compound	space group	system	method	remark	result	measured
ordered Ge₀.₇₅Si₀.₂₅O₂	P2/m	-	r2SCAN	-	electron effective mass 0.31 m_e	-
L12 AuCu3	Pm-3m	-0.8% biaxial strain in the (001) plane	BLYP	-	volume 14 Å³/atom	unstrained AuCu3 (Pm-3m): volume 13.08 Å³/atom (diffraction)
trigonal Te	P3121	-	optB88-vdW	-	shear modulus (Hill average) 17.08 GPa; Young's modulus (Hill average) 42.45 GPa; elastic constant C11 39.19 GPa; elastic constant C12 10.67 GPa; elastic constant C13 25.52 GPa; elastic constant C33 68.65 GPa	shear modulus 15.7 GPa (A8), Young's modulus 41.2 GPa (A8), C11 33 GPa, C12 9 GPa (single crystal, 293 K, ultrasonic), C13 25 GPa (trigonal, single crystal), C33 71.7 GPa (single crystal)
In₂GaP₂Sb	I4mm	-	PET-MAD-S 1.6 (machine-learned potential)	-	lowest optical phonon at the zone centre (negative if imaginary) -173.0 cm⁻¹	-
wurtzite CdSe	P6₃mc	ε_biax = +1.6% in the (0001) plane	PBEsol	-	calculated smallest direct gap 0.479 eV	unstrained CdSe (P63mc): band gap 1.74 eV (300 K)
GaAlO₃	R3̄	+2.4% strain applied along the [0001] axis	LDA	-	electron effective mass 0.31 m_e	-
TaVO₅	I4mm	-	PET-MAD-S 1.6 (machine-learned potential)	-	volume 17 Å³/atom	TaVO5 (Pnma): volume 16.19 Å³/atom (diffraction)
ordered In₀.₈Al₀.₂As	R3m	in the unit cell of In₄AlP₅	PBEsol	-	calculated band gap 0.4 eV	-
fcc Fe	Fm3̄m	-	PBE	not the ground state	volume 11 Å³/atom	volume 11.89 Å³/atom (diffraction)
AsTe	Fm3̄m	+0.8% strain applied along the [111] axis	PBE+D3	doubtful	density of states within about 0.2 eV of the Fermi level 0.558 states/eV per atom; mean Fermi velocity 14.53 10⁵ m/s	-
ordered ZrS₁.₅Se₀.₅	P3m1	-	PBE+D3(BJ)	-	electron effective mass 0.64 m_e	-
TiZn3	Pm-3m	on the lattice of VZn3	MACE-MPA-0 (machine-learned potential)	-	longitudinal speed of sound in a polycrystal 5.923 km/s; transverse speed of sound in a polycrystal 3.130 km/s; elastic Debye temperature 431.7 K	-